{"compound": "Ti3AuN", "space_group": "Pm-3m", "method": "PBEsol", "magnetic moment per atom [μB per atom]": 0.12}
{"compound": "MnSe", "space_group": "I-4m2", "method": "r2SCAN", "magnetic moment per atom [μB per atom]": 0.00}
{"compound": "NbRhBi", "space_group": "F-43m", "method": "AM05", "magnetic moment per atom [μB per atom]": 0.00}
{"compound": "wolframite-type NiMoO4", "space_group": "P2/c", "system": "+1.2% uniaxial strain along [100]", "method": "r2SCAN", "remark": "not the ground state", "magnetic moment per atom [μB per atom]": 0.33}
{"compound": "FeRh2In", "space_group": "R-3m", "system": "+2% (0001) biaxial strain, out-of-plane dimension fixed", "method": "mBEEF", "remark": "not the ground state", "magnetic moment per atom [μB per atom]": 0.00}
{"compound": "CuRh2Zn", "space_group": "I-4m2", "system": "at the lattice parameters of IrRh2Zn", "method": "LAK", "magnetic moment per atom [μB per atom]": 0.32}
{"compound": "W2Co6AlCu3", "space_group": "I4mm", "method": "HSE06", "remark": "doubtful: the cell isn't fully relaxed", "magnetic moment per atom [μB per atom]": 0.88}
{"compound": "hexagonal Mn3Ge", "space_group": "P63/mmc", "method": "LDA", "magnetic moment per atom [μB per atom]": 1.41, "experimental value": "Mn3Ge (D0_22, I4/mmm): saturation moment per atom = 0.23 μB (298 K, composition Mn3.4Ge)"}
{"compound": "VCr", "space_group": "Pm-3m", "system": "at the lattice parameters of VMo", "method": "rSCAN", "remark": "doubtful", "magnetic moment per atom [μB per atom]": 0.38}
{"compound": "quaternary Heusler MnCoNiSn", "space_group": "F-43m", "system": "-0.5% biaxial strain in the (001) plane", "method": "r2SCAN", "magnetic moment per atom [μB per atom]": 1.49, "experimental value": "unstrained MnCoNiSn (F-43m): saturation moment per atom = 1.2 μB (5 K, magnetisation isotherm to 50 kOe)"}
{"compound": "Fe2CoPtNi2", "space_group": "P4mm", "system": "-0.8% biaxial strain in the (110) plane", "method": "PBEsol+SOC", "magnetic moment per atom [μB per atom]": 1.44}
{"compound": "D019 WCo3", "space_group": "P63/mmc", "system": "biaxially strained by -3% in the (10-10) plane", "method": "PBEsol", "magnetic moment per atom [μB per atom]": 0.09}
{"compound": "Ir5Co", "space_group": "P4/mmm", "method": "optB88-vdW", "magnetic moment per atom [μB per atom]": 0.00}
{"compound": "WFe2ScN", "space_group": "P4/mmm", "method": "r2SCAN+SOC", "magnetic moment per atom [μB per atom]": 0.00}
{"compound": "Ti3NbC2N2", "space_group": "Pmm2", "method": "r2SCAN", "magnetic moment per atom [μB per atom]": 0.20}
{"compound": "iron monoaluminide", "space_group": "Imma", "system": "biaxially strained by +2% in the (001) plane", "method": "r2SCAN+rVV10", "magnetic moment per atom [μB per atom]": 1.12}
{"compound": "Na4Ni3Pd3", "space_group": "Cm", "method": "HISS", "remark": "doubtful: the cell isn't fully relaxed", "magnetic moment per atom [μB per atom]": 0.31}
{"compound": "TiCoGe", "space_group": "P-62m", "system": "[11-20] axis strained uniaxially by -3.6%", "method": "r2SCAN+rVV10", "magnetic moment per atom [μB per atom]": 0.15}
{"compound": "L12 Pt3Ni", "system": "applied [110]–[001] shear of +4.5%", "method": "PBEsol", "remark": "doubtful", "magnetic moment per atom [μB per atom]": 0.30}
{"compound": "TiVTa2O8", "space_group": "Imm2", "method": "optB86b-vdW", "magnetic moment per atom [μB per atom]": 0.25}
{"compound": "MnWV4", "space_group": "F-43m", "method": "LDA+SOC", "magnetic moment per atom [μB per atom]": 0.27}
{"compound": "MnBi2O6", "space_group": "P-31m", "method": "SCAN", "remark": "not the ground state", "magnetic moment per atom [μB per atom]": 0.31}
{"compound": "Sr2CrNbO6", "space_group": "C2/m", "system": "[010] axis strained uniaxially by +2%", "method": "r2SCAN", "remark": "not the ground state", "magnetic moment per atom [μB per atom]": 0.30}
{"compound": "Ca2FeO3", "space_group": "Immm", "method": "optB86b-vdW", "magnetic moment per atom [μB per atom]": 0.38}